{"compound": "CaSrTi2O6", "space_group": "Pmm2", "system": "+0.75% uniaxial strain along [100]", "method": "PBE+U", "average volume per atom [Å3/atom]": 12.3}
{"compound": "hcp palladium", "system": "-1% biaxial strain in the (10-10) plane", "method": "GGA-PBE", "average volume per atom [Å3/atom]": 15.3, "measured": "unstrained Pd (Fm-3m): volume = 14.71 Å³/atom (diffraction)"}
{"compound": "Co3Pd", "space_group": "C2/m", "system": "-0.75% biaxial strain in the (001) plane", "method": "GGA-PBEsol", "average volume per atom [Å3/atom]": 11.4}
{"compound": "CsCuF2", "space_group": "R-3m", "method": "PBE+D3(BJ)", "average volume per atom [Å3/atom]": 17.7}
{"compound": "ordered Pd2Ge0.5Si0.5", "space_group": "P-6m2", "method": "r²SCAN+rVV10", "average volume per atom [Å3/atom]": 14.3}
{"compound": "In4Ga2Sb3As3", "space_group": "Cm", "method": "PET-OMAD-S (machine-learned potential)", "average volume per atom [Å3/atom]": 29.3}
{"compound": "Sc3InAlN5", "space_group": "R3m", "system": "+3.6% biaxial strain in the (0001) plane", "method": "DFT-LDA", "average volume per atom [Å3/atom]": 11.2}
{"compound": "HfZrSnGeO8", "space_group": "I-4", "method": "GGA-PBEsol", "average volume per atom [Å3/atom]": 10.8}